Computed values

With r2SCAN meta-GGA, we obtain for tetragonal HgInGaTe4 (I-4, #82) a mean atomic volume of 34.9 Å³ per atom.
With PBE+D3, we obtain for hexagonal AlBNP (P-6m2, #187) a mean atomic volume of 14.8 Å³ per atom.
With PET-OMAD-S (machine-learned potential), we obtain for orthorhombic YPb2TaO6 (Amm2, #38) (under uniaxial strain of +3% in the [010] direction) a mean atomic volume of 15.5 Å³ per atom.
Experiment gives MgSiO3 (R-3) at ambient pressure a volume of 8.75 Å³/atom (diffraction). With r2SCAN meta-GGA, we obtain for akimotoite (magnesium metasilicate) (pressure: 2.5 GPa) a mean atomic volume of 8.6 Å³ per atom.
Experiment gives unstrained LaAs (Fm-3m) a volume of 29.09 Å³/atom (diffraction). With DFT (PBE), we obtain for rock-salt LaAs (Fm-3m) (-3.6% biaxial strain in the (001) plane) a mean atomic volume of 27.9 Å³ per atom.
Calculations on trigonal WMo3S4Se4 (P3m1, #156) with GFN1-xTB (tight binding) (remark: doubtful: it relaxed to a cell whose proportions differ from the given one's by over 8%) yield a mean atomic volume of 18.6 Å³ per atom.
In the lab, Ag3In (Pm-3m) at ambient pressure shows a volume of 17.79 Å³/atom (diffraction). Calculations on α′-Ag3In (pressure: 20 GPa) with DFT (PBE) yield a mean atomic volume of 16.2 Å³ per atom.
Measurements on TiO2 (P42/mnm) find a volume of 10.39 Å³/atom (diffraction). Calculations on trigonal TiO2 (titanium dioxide) (P3221, #154) with DFT (PBEsol) yield a mean atomic volume of 19.7 Å³ per atom.